Simulation summary

When P2S19 in R3, rhombohedral is calculated with r2SCAN+D4, the formation energy is 0.04 eV per atom. When the Cs-Mg-Cd-Bi compound CsMg3CdBi3 in Pmm2, orthorhombic is calculated with r2SCAN+rVV10, the volume is 33.1 Å³ per atom. When the potassium sodium vanadium oxide KNa2VO4 in Pmn2_1, orthorhombic (start: r²SCAN) is calculated with G₀W₀@r2SCAN, the least direct gap by G0W0 from r2SCAN is 7.03 eV and the excess of the least direct gap over the band gap by G0W0 from r2SCAN is 0.11 eV. When the barium ruthenium oxide BaRu2O6 in P-31m, trigonal is calculated with DFT-r2SCAN, the formation energy is -1.67 eV per atom. We ran r2SCAN+D4 on SbBO3 in R3c and found that its density is 4.65 g/cm³ and its energy above competing phases is 79 meV/atom. We ran r2SCAN+U on the bismuth cobalt iron oxide Bi2CoFeO6 in P4mm, tetragonal and found that its computed least direct gap is 2.10 eV. As measured, Ta2Ni (I4/mcm) has a volume of 15.55 Å³/atom (diffraction). When the Ta-Ni compound Ta2Ni in Fddd, orthorhombic is calculated with DFT-PBE, the volume is 15.8 Å³ per atom. We ran PBE+U on the cesium chromium fluoride CsCr2F6 in C2/m, monoclinic and found that its formation energy is -3.06 eV per atom.